First-principles data

PET-OMAD-S (machine-learned potential) gives NbAs in I4<sub>1</sub>md, #109 (+2% biaxial strain in (001), no Poisson relaxation) (remark: without LO-TO splitting) an ω<sub>max</sub>(Γ) of 249 cm^-1. When unstrained NbAs (body-centred tetragonal, non-centrosymmetric (C4v), I41md) is measured, the highest zone-centre phonon is 275 cm⁻¹ (single crystal, 300 K, Raman spectroscopy).
PBEsol predicts that TaAs in I4<sub>1</sub>md, #109 (remark: without LO-TO splitting) has an ω<sub>max</sub>(Γ) of 256 cm^-1. In the lab, it shows a highest zone-centre phonon of 261 cm⁻¹ (at room temperature, by polarised Raman scattering, on a single crystal).
PET-OMat-S (machine-learned potential) gives InCuNiSn in Pmm2 (remark: without LO-TO splitting) an ω<sub>max</sub>(Γ) of 219 cm^-1.
SevenNet-l3i5+D3(BJ) (machine-learned potential) predicts that ordered CuIn<sub>0.5</sub>Al<sub>0.5</sub>O<sub>2</sub> in P-3m1, #164 (with the lattice vectors of Cu<sub>2</sub>GaAlO<sub>4</sub>) (remark: without LO-TO splitting) has an ω<sub>max</sub>(Γ) of 874 cm^-1.